Calculated properties

Measurements on Si3N4 (amorphous) find an electron mass of 0.5 m_e (film, approximate value). We ran GGA-PBEsol on β-trisilicon tetranitride (under biaxial strain of +2.25% in the (11-20) plane) and found that its electron band mass is 0.50 mₑ.

When Be2ZnF6 in C222 (+2.4% biaxial strain in the (001) plane) is calculated with GGA-PBEsol, the orientationally averaged effective hole mass (harmonic average) is 3.903 mₑ, the E(ε) − E(0) is 2.201 meV/atom and the mean in-plane stress (negative in compression) is 1.054 GPa.

We ran GGA-PBEsol on Zn<sub>3</sub>Cd<sub>3</sub>S<sub>5</sub>Se in No. 156 and found that its E<sub>f</sub> is -0.67 eV atom⁻¹.

When LaIr3Si2 in P6/mmm (-1% biaxial strain in the (0001) plane) is calculated with GGA-PBE, the unit cell dimension a is 5.600 Å, the lattice constant c is 3.716 Å, the mass density is 12.69 g/cm3, the mean nearest-neighbour (NN) spacing is 2.591 Å, the shortest center-to-vertex distance in the La coordination polyhedron is 3.233 Å and the maximum distance from La to its first-shell neighbors is 3.716 Å.

When perovskite potassium trifluoromagnesate is calculated with r²SCAN, the theoretical min. direct gap is 8.578 eV.

When NbTiN<sub>2</sub> in No. 12 is calculated with GGA-PBEsol, the DOS near E<sub>F</sub> (about ±0.4 eV) is 0.426 states/eV per atom.

Measurements on BP (F-43m) find a smallest direct gap of 4.25 eV (film, photo- and electroreflectance). When zinc-blende boron monophosphide (under biaxial strain of +1.5% in the (001) plane) is calculated with GW (G₀W₀@PBE), the theoretical min. direct gap is 4.089 eV.

When Y<sub>2</sub>InSc<sub>2</sub>N<sub>5</sub> in No. 71 is calculated with PET-MAD-S 1.6 (machine-learned potential), the min. optical phonon freq. at Γ (imag. as negative) is 92.23 1/cm.

When Ga<sub>4</sub>AsSb<sub>3</sub> in No. 38 (-0.5% axial strain in the [010] direction) is calculated with GGA-PBE, the E(ε) − E(0) is 0.179 meV/atom and the stress along the uniaxial loading direction (positive for tension) is -0.403 GPa.

We ran WC on WMo in C2/m (+1% uniaxial strain along [010]) and found that its DOS near E<sub>F</sub> (about ±0.2 eV) is 0.540 states/eV per atom.

When Sn<sub>2</sub>Cu<sub>3</sub>Ag<sub>3</sub> in No. 187 (-2.4% axial strain in the [1-100] direction) is calculated with MACE-MPA-0 (machine-learned potential), the E(ε) − E(0) is 1.648 meV/atom and the stress along the uniaxial loading direction (positive for tension) is -1.319 GPa.

We ran PBE+D3(BJ) on Al4N3P in P3m1 and found that its theoretical VBM–CBM gap is 0.00 eV.

When NiScP in No. 216 is calculated with GGA-PBEsol, the volume is 14.8 Å³ per atom.

We ran SevenNet-0+D3(BJ) (machine-learned potential) on beta-Sn3N4 in P63/m and found that its min. optical phonon freq. at Γ (imag. as negative) is 55.96 1/cm.

When BiSrO<sub>2</sub>I in No. 63 is calculated with PBE0@PBE, the theoretical VBM–CBM gap is 4.53 eV.

We ran GGA-PBEsol on Ca3FeN3 in P63/m (+0.5% biaxial strain in the (0001) plane) and found that its volume is 15.5 Å³ per atom.